Simulation summary

With r2SCAN+U, we obtain for Mn3OF5 [C2/m, no. 12] an incompressibility of 101 GPa. With r2SCAN+rVV10, we obtain for Si2Te [Cmcm] an incompressibility of 38 GPa. Calculations on the (001) surface of SrIr2Ge2 [I4/mmm] with RPA, on RPBE's structures yield a H adsorption energy (RPA) of -0.03 eV. With r2SCAN+rVV10, we obtain for Sr3Ir2O7 [P2/c, no. 13] a V/N of 13 Å^3/atom. Calculations on Cu4Hg8Ga3IrS16 [I-4, no. 82] with r²SCAN yield a total magnetic moment per atom of 0.0 μB/atom. Calculations on TaS5 [P21/m] with r2SCAN+rVV10 yield an exfoliation energy of 18.03 meV Å⁻². Calculations on the (1 0 3) face of Ba11Sr4ScO16 [I4/mmm, no. 139] with r²SCAN yield a surface energy σ of 0.5 J/m2. Calculations on AgInTe2 [P-4m2] with r2SCAN+rVV10 yield a formation energy of -0.3 eV/atom. In the lab, AgInTe2 (I-42d) shows a formation enthalpy of -115 kJ/mol (at 298 K, by electromotive force measurements). With r2SCAN+rVV10, we obtain for interstitial He in Hg4BeSe5 [I-4] a He–host binding energy for a single guest atom of -0.37 eV, a relaxation volume of one He interstitial of 3.1 Å^3 and a Δμ_tot of the cell upon incorporation of a single He atom of 0.00 Bohr magnetons. Calculations on ScZrSn [P4/nmm, no. 129] with r²SCAN yield a V/N of 23 Å^3/atom. With HSE06, we obtain for Ba2YAlTe5 [Cmc21, no. 36] a calculated band gap Eg of 1.7 eV. With r2SCAN, against HSE06's band edges, we obtain for boron in an interstitial position (B_i) in TbCuW2O8 [P-1, no. 2] (remark: 4f levels left out) an acceptor transition level relative to the valence band maximum of 2.03 eV and a depth ΔE of the deepest defect level from the closer of Ec and Ev of 1.26 eV. With r2SCAN+rVV10, we obtain for Ni2MnGa [I4/mmm, no. 139] a formation energy E_f of the most favorable swap defect between two different elements of 0.73 eV. Calculations on Sr3ZnV12O32 [Cm, no. 8] with r2SCAN+U yield a formation energy of -2.5 eV/atom. With an optimally tuned hybrid (PBE-based), we obtain for Ag2CdGeTe2S2 [C2] a tuned short-range exact-exchange admixture of 30.3 % and a spatial spread of the Wannier orbital on which the hybrid functional is tuned of 3.16 Å². With r2SCAN+rVV10, we obtain for ZrCoP [Pnma, no. 62] a total magnetic moment per atom of 0.0 μB/atom. Calculations on ScHf2N3 [P-3m1, no. 164] with r2SCAN+rVV10 yield a shear modulus G of 187 GPa and an E of 452 GPa. Calculations on Ca2V2O7 [C2/m, no. 12] with r²SCAN yield a total magnetic moment per atom of 0.0 μB/atom. With r²SCAN, we obtain for the (1 0 0) face of Bi2O2Te [I4/mmm, no. 139] (remark: on (100), with the saddle 0.24 eV below the gas) a DFT-r2SCAN reaction barrier for H2O dissociation starting from the free molecule and clean surface of 0.00 eV. With r²SCAN, we obtain for copper in an interstitial position (Cu_i) in CaCl2-type PtO2 a relaxation volume of one Cu interstitial of 15.5 Å^3 and a Δμ_tot of the cell upon incorporation of a single Cu atom of 0.60 Bohr magnetons. With r2SCAN+U, we obtain for LiLa2RuO6 [P21/c] a formation energy of -2.7 eV/atom. Calculations on Sr15ZnCo8Nb8O48 [P1, no. 1] with r2SCAN+U yield a ρ of 5.98 g cm⁻³ and a decomposition energy ΔEd (compound minus competing phases) of 34 meV per atom. Calculations on CaNi4C [P6/mmm, no. 191] with r²SCAN yield a ρ of 6.61 g cm⁻³, a decomposition energy ΔEd (compound minus competing phases) of 20 meV per atom, an E_coh per atom of 4.83 eV/atom and a total density of states (TDOS) at EF of 0.60 per eV per atom. Calculations on chalcopyrite CdSnP2 [I-42d, no. 122] with r²SCAN yield an elongation of the equilibrium morphology of 1.02, a flatness of the equilibrium crystal shape of 1, a fractional area of the dominant set of symmetry-equivalent faces on the Wulff polyhedron of 28 %, an average surface energy of the equilibrium crystal shape of 0.72 J/m2, a formation energy of a 5 nm nanoparticle of -0.036 eV/atom and an ECS sphericity of 0.97. With r2SCAN+U, we obtain for Sr3V5O12 [Ia-3d, no. 230] a shear modulus G of 58 GPa and an E of 150 GPa. Calculations on Sr4Sn2Se9 [Pbam, no. 55] with HSE06 yield a calculated band gap Eg of 1.6 eV. With the study of adsorption in HSE06 (starting from r2SCAN+rVV10's structures), we obtain for the (0001) surface of Bi2MgTe4 [R-3m] an energy of adsorption of CO from the Heyd–Scuseria–Ernzerhof (HSE06) functional of 0.01 eV. With HSE06, we obtain for Ba5Ta4O15 [P-3m1] a V/N of 14 Å^3/atom. In experiments on it, the volume is 14.23 Å³/atom (diffraction). Calculations on RhPt4 [I4/m] with r²SCAN yield an incompressibility of 260 GPa. With HSE06, we obtain for Pb15Zr16GeO48 [Imm2, no. 44] a V/N of 15 Å^3/atom. With r²SCAN, we obtain for MgMn9Co8Al18 [C2/m, no. 12] a calculated band gap Eg of 0.0 eV. Calculations on the (1 1 0) face of La3AlO6 [Cmc21, no. 36] with the study of adsorption in HSE06+D4 (starting from r2SCAN's structures) yield an adsorption energy E_ads of OH calculated using HSE06 with the D4 dispersion correction of 1.11 eV.